Ir2ZnB2 (I4/mmm): calculated and measured properties

Volume
- calculated, a learned potential, on a structure that the potential relaxed and DFT didn't, by a learned potential, on a structure that it relaxed and DFT didn't: 10.93 Å³/atom
- experiment: 11.08 Å³/atom (diffraction)